Computed values

* Be2SnPbP4 in I-4: PBEsol volume 20.0 Å³/atom
* Ta6O in C2/m: PBEsol (remark: without LO-TO splitting) highest zone-center phonon frequency 653 cm-1
* WFe2Ni in P4/mmm, at 2.5 GPa: PBEsol density of states within about 0.2 eV of the Fermi level 0.948 states/eV per atom, mean Fermi velocity 2.434 10⁵ m/s, spin polarisation near the Fermi level -20.01 %, largest spin moment on one atom 0.917 μB
* FePt3 in I4/mmm: r²SCAN net magnetic moment 1.07 μB/atom; vs measured: Fe0.25Pt0.75 (alloy, Fm-3m): saturation moment per atom 0.94 μB (4.2 K, magnetization)
* B2PSb in R3m, +1.5% biaxial strain in the (11-20) plane: r²SCAN volume 15.2 Å³/atom
* SrLaAg2Sb2 in P-3m1: PBEsol (remark: without LO-TO splitting) highest zone-center phonon frequency 173 cm-1
* 3R-niobium(IV) sulfide in R3m, +3% [11-20]/[0001] shear strain: optB86b-vdW density of states within about 0.2 eV of the Fermi level 0.931 states/eV per atom, mean Fermi velocity 2.266 10⁵ m/s, energy relative to the unstrained cell 0.568 meV/atom, shear stress 0.319 GPa
* Zr2CN in Pmma: HSEsol computed band gap 0.00 eV
* 3R-tantalum(IV) selenide in R3m: BEEF-vdW lowest optical phonon at the zone centre (negative if imaginary) 129.7 cm⁻¹
* Ta3Ru4Cu in Pmmm, +4.5% uniaxial strain along [001], other dimensions held: r²SCAN mean distance to the nearest neighbour 2.663 Å, shortest distance from Cu to its first shell of neighbours 2.692 Å, longest distance from Cu to its first shell of neighbours 3.230 Å
* FeCuN in P4/nmm, at 12 GPa: HSE06 net magnetic moment 1.40 μB/atom
* Ga3BN2P2 in P-4m2: PET-OMAD-S (machine-learned potential) (remark: without LO-TO splitting) highest zone-center phonon frequency 703 cm-1
* BaBi2O4 in C2/m, at 3 GPa: MACE-MPA-0+D3(BJ) (machine-learned potential) (remark: without LO-TO splitting) highest zone-center phonon frequency 643 cm-1
* dolomite CaMgC2O6 in R-3, +1% [0001] uniaxial strain: PBEsol volume 10.7 Å³/atom; vs measured: unstrained CaMgC2O6 (R-3): volume 10.69 Å³/atom (diffraction)
* sulfur(VI) oxide in P21/c, (010)-plane biaxial strain: +2%: r2SCAN+rVV10 volume 13.2 Å³/atom; vs measured: unstrained SO3 (P21/c): volume 13.78 Å³/atom (diffraction)
* L12 Pt3Ag in Pm-3m, +1.6% [001] uniaxial strain: HSE06 computed band gap 0.00 eV
* FeCo4Ge3 in P4/mmm: r²SCAN volume 12.0 Å³/atom
* YCo4Ga in F-43m, -2% [001] uniaxial strain: HSE06 density of states within about 0.2 eV of the Fermi level 0.337 states/eV per atom, spin polarisation near the Fermi level 16.70 %, largest spin moment on one atom 2.053 μB, energy relative to the unstrained cell 0.905 meV/atom, uniaxial stress, positive in tension -0.670 GPa; vs measured: unstrained YCo4Ga (alloy, P6/mmm): ordered moment 1 μB (for Co, 293 K, neutron powder diffraction)
* Mg2Zn2SnPbO8 in C2/m, using the Mg2Zn2SnGeO8 cell parameters: HSE12 computed band gap 3.82 eV
* YTaSbO in P4/nmm: TM volume 19.1 Å³/atom
* CSe in Pnma, at 0.5 GPa: vdW-DF2 (remark: doubtful: the cell may not be fully relaxed) computed smallest direct gap 2.394 eV
* Li5AgCu4 in Cmmm: r²SCAN lattice constant a 3.738 Å, lattice constant b 19.66 Å, lattice constant c 3.737 Å, density 4.799 g/cm³, mean distance to the nearest neighbour 2.576 Å
* CaSn2S3 in P-3m1: WC (remark: doubtful: it includes the strain energy of another functional's geometry) formation energy -1.02 eV/atom
* LaCN2F in Cmcm: PET-OMAD-S (machine-learned potential) (remark: without LO-TO splitting) highest zone-center phonon frequency 2030 cm-1
* SrInAlTe4 in P4/nbm, using the BaInAlTe4 cell parameters: LDA computed smallest direct gap 0.930 eV
* Al4PAsSb2 in P-4m2: r2SCAN0 computed band gap 2.15 eV
* TiIrZnAl in F-43m: PBEsol lowest optical phonon at the zone centre (negative if imaginary) 123.1 cm⁻¹
* Mo6RuCo in Pm-3: PBEsol volume 14.6 Å³/atom
* ScHfN in P-6m2: LDA formation energy -1.53 eV/atom
* BaLaAgS3 in Cmcm, +1.5% [001] uniaxial strain: HSE06 lattice constant a 4.241 Å, lattice constant b 13.73 Å, lattice constant c 10.96 Å, density 4.998 g/cm³, mean distance to the nearest neighbour 2.702 Å, shortest distance from S to its first shell of neighbours 2.529 Å
* FrYSe2 in R-3m: r²SCAN mean electron effective mass 0.47 m_e
* SnCdSeTe in P4mm: HSE06 volume 28.3 Å³/atom